When Cd2HgSe2Te (P3m1) is calculated with MACE-MPA-0 (machine-learned potential), the volume is 32.5 A^3/atom.

We ran r2SCAN on rhombohedral Sc-V-Ir compound Sc₃VIr₄ (R3̄m, no. 166) and found that its volume is 16.1 A^3/atom.

When Ti3Cr3C4 (P3m1) is calculated with r2SCAN (remark: doubtful), the volume is 11.6 A^3/atom.

When monoclinic S4 Se1 Sr6 Te1 (C2/m, no. 12) (pressurized to 2 GPa) is calculated with HSE06, the volume is 28.5 A^3/atom.

We ran SevenNet-0+D3(BJ) (machine-learned potential) on monoclinic C4 Se6 (P2₁/c, no. 14) (pressurized to 2 GPa) (remark: doubtful: it relaxed to a cell whose proportions differ from the given one's by over 8%) and found that its volume is 18.6 A^3/atom.

When cubic Ge1 O3 Si1 (Pm3̄m, no. 221) is calculated with rev-vdW-DF2+U, the volume is 9.3 A^3/atom.

When C10H10Cl2HgN6O2 (P-1) is calculated with rVV10, the volume is 10.9 A^3/atom. In experiments on it, the volume is 11.54 Å³/atom (298 K, diffraction).

When PbSnTeSe (Pmm2) (-1% uniaxial strain along [100]) is calculated with r2SCAN, the volume is 31.7 A^3/atom.

When A15 Ti₃Ir (Pm3̄n, no. 223) (uniaxially strained by +2% along [001]) is calculated with MACE-MPA-0 (machine-learned potential), the volume is 15.4 A^3/atom. In experiments on unstrained Ti3Ir (Pm-3n), the volume is 15.64 Å³/atom (diffraction).

We ran PBEsol on rhombohedral titanium hafnium vanadium nitride Ti₂HfVN₄ (R3m, no. 160) (-1.5% isotropic strain within the (0001) plane) and found that its volume is 9.5 A^3/atom.

When hexagonal lutetium manganese arsenide Lu₆MnAs₂ (P6̄2m, no. 189) is calculated with r2SCAN, the volume is 23.4 A^3/atom.

We ran PBEsol on Zr4HfAlN6 (C2/m) and found that its volume is 12.5 A^3/atom.